Computed values

crystal; symmetry; case; theory; remark; result; experiment
In3GaAsSb3; R3m; -; DFT-PBEsol; -; "polycrystalline shear modulus in the Voigt-Reuss-Hill approximation 23.03 GPa; Young's modulus (Voigt–Reuss–Hill average) 59.38 GPa; elastic modulus C11 80.80 GPa; elastic modulus C12 31.67 GPa; elastic modulus C13 27.21 GPa; elastic modulus C33 89.21 GPa"; -
KScO2; P4/nmm; -; DFT-r2SCAN; without LO-TO splitting; highest Γ-point phonon frequency 780 1/cm; -
PbSi6C2Ge5; R3m; -; DFT-r2SCAN; -; "mass density 4.686 g/cm3; average nearest-neighbor distance ⟨dNN⟩ 2.210 Å; a-axis length 3.793 Å; cell parameter along the c axis 65.09 Å; Pb-site bond length averaged over the 3 nearest neighbours 2.339 Å"; -
palmierite-type Ba3Nb2O8; -; -2% (10-10) biaxial strain; DFT-PBEsol; -; cell volume per atom 16.7 Å³ per atom; unstrained Ba3Nb2O8 (R-3m): volume = 17.29 Å³/atom (diffraction)
Mn3Ni; Pm-3m; -; DFT-r2SCAN; doubtful; "DOS within ~0.2 eV of EF 1.225 states/eV per atom; mean carrier speed at the Fermi energy 2.917 10⁵ m/s; polycrystalline shear modulus in the Voigt-Reuss-Hill approximation 151.8 GPa; Young's modulus (Voigt–Reuss–Hill average) 388.4 GPa; elastic modulus C11 415.4 GPa; elastic modulus C12 233.1 GPa"; -
ZrPd5As; P4/mmm; -; AM05; -; calculated bandgap 0.00 eV; -
MnFeZn4; P4/mmm; +0.8% uniaxial strain parallel to [100]; DFT-HSE06; -; calculated bandgap 0.00 eV; -
TiV5; P-3m1; -; DFT-r2SCAN; -; "DOS within ~0.2 eV of EF 1.673 states/eV per atom; isotropically averaged Drude plasma energy 5.318 eV; free-carrier plasma energy in the ab plane 5.131 eV; intraband plasma energy for polarisation parallel to the c axis 5.673 eV; ρλ along the c-axis 4.890 10⁻¹⁶ Ω m²"; -